First-principles data

compound  space group  measured  method  result
tetragonal Li2EuGeS4  I-42m  a = 6.545, c = 7.696 Å (tetragonal, 173 K)  r2SCAN  length of lattice vector a 6.539 Å; c-axis length 7.691 Å
hexagonal BaV6O11  P63/mmc  -  PBE0  magnetization M 0.6 Bohr magnetons per atom
skutterudite CeOs4P12  -  a = 8.063 Å (filled skutterudite, LaFe4P12 type)  PBE+D3  length of lattice vector a 8.040 Å
monoclinic Na7Co2O6  C2/c  -  rVV10  length of lattice vector a 14.688 Å; b-axis lattice constant 5.742 Å; c-axis length 10.588 Å; β angle 105.48 deg
LiSrAlF6  P-31c  -  r2SCAN  cohesive energy per atom 5.23 eV atom⁻¹
chalcopyrite cadmium germanium phosphide  I-42d  static permittivity 12.02 (chalcopyrite)  r²SCAN+D3  static dielectric constant 13
Gd2O3  Ia-3  Gd2O3 (C2/m): optical gap 5.1 eV (roughly, at an unstated temperature, by electron energy-loss spectroscopy, on a thinned polycrystal)  HSEsol  calculated smallest valence-to-conduction band separation at the same k-point 5.13 eV
kagome Fe3Sn2  R-3m  ordered moment 2.1 μB (single crystal, for Fe, 5 K, saturation magnetization per Fe)  PBE0  Fe spin magnetic moment m_s 3.02 μ_B